First-principles data

triclinic ClINbS₂ (space group P-1) was studied in optB86b-vdW, where its volume equals 25.0 Å³ per atom.

Within r2SCAN+rVV10, Rb2KTlCl4 (space group R3m) is found to have a density of 4.11 g/cm³, an energy above competing phases of 12 meV/atom and a cohesive energy of 3.28 eV/atom.

Within a learned potential, quasi-harmonic to first order, on a structure that the potential relaxed and DFT didn't, hexagonal HfLa₃Sb₅ (space group P6₃/mcm) is found to have a mean linear thermal expansion at 300 K by a learned potential of 10.2 10⁻⁶/K, a mean linear thermal expansion from 300 to 1000 K by a learned potential of 10.4 10⁻⁶/K, a mean Grüneisen parameter at 300 K by a learned potential of 1.49, a thermal pressure coefficient at 300 K by a learned potential of 2.16 MPa/K, a thermal expansion along a at 300 K by a learned potential of 10.4 10⁻⁶/K and a thermal expansion along b at 300 K by a learned potential of 10.4 10⁻⁶/K.

Ti4Pd3Si4 (space group Pm) was studied in r2SCAN meta-GGA, where its spin polarisation of the current, negative for the minority spin equals 0.0 %, its lowest plasma frequency of any direction equals 1.13 eV, its highest plasma frequency of any direction equals 1.33 eV, its resistivity times mean free path equals 54.8 10⁻¹⁶ Ω m², its resistivity times mean free path, along the best axis equals 49.8 10⁻¹⁶ Ω m² and its resistivity times mean free path, along the worst axis equals 62.9 10⁻¹⁶ Ω m².

cubic AlMnNi₂ (space group Fm-3m) was studied in r2SCAN meta-GGA, where its energy of formation equals -0.50 eV per atom. As measured, AlMnNi2 (alloy, Pm-3m) has a formation enthalpy of -128 kJ/mol (high-temperature direct reaction calorimetry).

Within r2SCAN meta-GGA, NiGeS (space group Cc) is found to have a volume of 16.2 Å³ per atom.

Within r2SCAN meta-GGA, hexagonal AgCaSn (space group P6₃mc) is found to have an energy of formation of -0.51 eV per atom.

tetragonal Cd₅I₂Se₄ (space group P-4m2) was studied in r2SCAN, averaged at 300 K, where its mean hole mass equals 1.30 mₑ.

Within r2SCAN meta-GGA, monoclinic ruthenium tetraphosphide is found to have a hole mass in the heaviest direction of 0.87 mₑ, a holes' distance to the next band at their edge of 0.08 eV, an electrons' least distance to the next band, among the states near their edge of 0.35 eV, a holes' least distance to the next band, among the states near their edge of 0.00 eV and a mean mass of the heavier carrier of 0.76 mₑ.

monoclinic AlCoO₆Sm₂ (space group P2₁/c) was studied in r2SCAN+U (remark: 4f moments left out), where its net moment equals 0.00 μB per atom.

Within r2SCAN+rVV10, averaged at 300 K, trigonal CrS₆Sn₂Tl (space group P-31m) is found to have a mean hole mass of 0.92 mₑ.

monoclinic ClInS₄Sb₂ (space group C2/m) was studied in r2SCAN meta-GGA, where its mean electron mass equals 0.45 electron masses.

monoclinic Pb₃Pt₇Se₁₂ (space group Cm) was studied in HSE06 hybrid DFT, where its calculated band gap equals 1.15 eV.

Within r2SCAN meta-GGA, rhombohedral K₂O₃Sn₂ (space group R-3m) is found to have a lowest optical vibration of -47 cm⁻¹.

rhombohedral Ag₄Sr₃Te (space group R-3m) was studied in r2SCAN+rVV10, where its net moment equals 0.00 μB per atom.

Within r2SCAN+rVV10, monoclinic Ga₃IrS₂Se (space group Cm) (gap: HSE06, wavelength: 589, thickness: 500) is found to have a calculated Kane energy of the transition across the least direct gap of 1.61 eV.